rev-vdW-DF2 gives GeScSbTe₄ (R3m) ((0001) plane strained biaxially by -0.8%) an average volume per atom of 29.7 Å3/atom.

EAM (force field) gives TiFePt₃Ni₃ (P-4m2) an average volume per atom of 12.9 Å3/atom.

DFT-LDA gives Pb2Cd4Se3Te3 (P3m1) an average volume per atom of 32.9 Å3/atom.

PET-OMat-S+D3(BJ) (machine-learned potential) gives Ti₂Ni₂GaP (R3m) an average volume per atom of 14.0 Å3/atom.

DFT-LDA gives delta-WN (P-6m2) an average volume per atom of 9.9 Å3/atom. In experiments on it, the volume is 10.23 Å³/atom (diffraction).

PET-OMat-S (machine-learned potential) gives CsCl-type MgAu an average volume per atom of 18.0 Å3/atom. In experiments on it, the volume is 17.31 Å³/atom (diffraction).

GGA-PBE predicts that PrRu₂Si₂ (I4/mmm) has an average volume per atom of 17.3 Å3/atom.

PBE+D3 predicts that Mg3ZnO4 (P4/mmm) (at 5 GPa) has an average volume per atom of 9.2 Å3/atom.

PET-OMat-S (machine-learned potential) gives Y4GaAlSb6 (Pm) an average volume per atom of 29.9 Å3/atom.

GGA-PBEsol predicts that AlNbC₂ (P3m1) has an average volume per atom of 11.8 Å3/atom.

rVV10 gives PbZnSe2 (P63mc) an average volume per atom of 28.3 Å3/atom.

GGA-PBEsol gives SnGeSc2Sb2S8 (C222) an average volume per atom of 22.1 Å3/atom.

PET-OMAD-S (machine-learned potential) predicts that GaSc₂BN₄ (P3m1) has an average volume per atom of 11.5 Å3/atom.

DFT-LDA predicts that AgCrSe2 (R3m) (+1% biaxial strain in the (0001) plane) has an average volume per atom of 20.0 Å3/atom. When unstrained AgCrSe2 (R3m) is measured, the volume is 20.74 Å³/atom (300 K, diffraction).

r²SCAN predicts that IrPdNi2Si2Ge2 (Pm) has an average volume per atom of 14.0 Å3/atom.

GGA-PBEsol gives epsilon-FeSi (P213) an average volume per atom of 10.7 Å3/atom.

r²SCAN gives PtPdSi₂ (Pmn2₁) ((010) plane strained biaxially by +1%) an average volume per atom of 15.1 Å3/atom.

MACE-MPA-0 (machine-learned potential) predicts that TaNb₂N₃ (Amm2) (uniaxially strained by +2% along [100]) has an average volume per atom of 11.0 Å3/atom.

MACE-MPA-0 (machine-learned potential) gives ordered BaCd₀.₅Hg₀.₅Se₂ (Pmn2₁) an average volume per atom of 31.8 Å3/atom.

GGA-PBE gives MgZn₂O₃ (P3m1) an average volume per atom of 12.3 Å3/atom.

r²SCAN predicts that TiRu₃Al₆ (Amm2) has an average volume per atom of 14.1 Å3/atom.

GGA-PBE gives Mg₂PCl (R3m) an average volume per atom of 25.9 Å3/atom.

DFT-LDA predicts that wüstite (FeO) ((111) plane strained biaxially by +0.8%) has an average volume per atom of 9.2 Å3/atom. Experimentally, unstrained FeO (Fm-3m) has a volume of 10.12 Å³/atom (298 K, diffraction).

r²SCAN predicts that PbGe7 (Pmm2) has an average volume per atom of 24.9 Å3/atom.